Simulation summary

LDA run on B20 manganese monosilicide (space group P213, cubic) finished: DOS within ~0.2 eV of EF = 0.685 states/eV per atom, degree of spin polarisation around EF = -39.97 %, largest on-site spin moment = 1.101 μ_B [expt.: ordered moment 0.4 μB (B20, for Mn, approximate, low-temperature helical phase)]
PET-OMat-S (machine-learned potential) run on FeWSn2 (space group P21, monoclinic), +2.4% biaxial strain parallel to (010), zero out-of-plane strain finished: total energy per atom referenced to zero strain = 14.87 meV atom⁻¹, ⟨σ∥⟩ (tension positive) = 5.164 GPa
GGA-PBEsol run on L12 FeNi3, uniaxial [001] strain of +1.5%, laterally clamped finished: DOS at EF = 0.777 states/eV per atom, degree of spin polarisation around EF = -60.68 %, largest on-site spin moment = 2.882 μ_B, total energy per atom referenced to zero strain = 2.046 meV atom⁻¹, longitudinal stress in uniaxial tension (+) or compression (−) = 4.583 GPa [expt.: unstrained Fe0.25Ni0.75 (Pm-3m): ordered moment 3.1 μB (single crystal, for Fe, 300 K, atomically ordered, neutron scattering)]
GGA-PBEsol run on Al5P4As (space group Imm2), -3% uniaxial strain along [100] finished: electron effective mass m* = 0.32 m0
GGA-PBE run on LiTe2O6 (space group Fd-3m) finished: E_f = -0.93 eV/atom
GFN1-xTB (tight binding) run on gallium(III) nitride (GaN) (remark: without LO-TO splitting) finished: top zone-centre optical mode = 461 cm⁻¹ [expt.: highest zone-centre phonon 692 cm⁻¹ (300 K, inelastic x-ray scattering)]
r²SCAN run on TaMo3N4 (space group R-3m, rhombohedral) finished: DOS within ~0.2 eV of EF = 0.618 states/eV per atom
B3LYP+D3(BJ)-ATM run on ordered Sc0.75Al0.25N (space group R-3m, rhombohedral) finished: calculated lowest direct bandgap = 3.076 eV
GGA-PBE run on ScSbSeTe2, atomically thin sheet finished: mean NN distance = 2.874 Å, vertical height h between the lowest and highest atoms = 6.996 Å, lattice parameter along the a axis = 4.158 Å, Sc-site bond length averaged over the 6 nearest neighbours = 2.952 Å
GGA-PBEsol run on CoCuAl5 (space group Cm) finished: E_f = -0.13 eV/atom
GGA-PBE run on NbZr2CGe2 (space group I-4m2) finished: calculated energy gap = 0.00 eV
HSE06@PBE run on T1-phase sodium niobium oxide finished: calculated energy gap = 3.62 eV [expt.: NaNbO3 (orthorhombic perovskite, Pbcm): band gap 3.45 eV]
LDA run on ordered Sn0.25Ge0.75Se (space group Pm, monoclinic), uniaxial [100] strain of +2%, laterally clamped (remark: doubtful) finished: hole effective mass (harmonic mean over directions) = 0.386 m0
PBE0@PBE run on In2Ga3Al3N8 (space group Pm), +0.5% biaxial strain in the (100) plane finished: calculated lowest direct bandgap = 3.311 eV
r²SCAN run on ordered Sn0.5Si0.5O2 (space group Cmmm, orthorhombic), +3% biaxial strain parallel to (001) finished: cell volume per atom = 10.3 Å^3/atom
PET-OMat-S (machine-learned potential) run on Fe2Co5 (space group I4/mmm, tetragonal) finished: lowest zone-centre optic mode frequency (negative when imaginary) = 80.51 cm⁻¹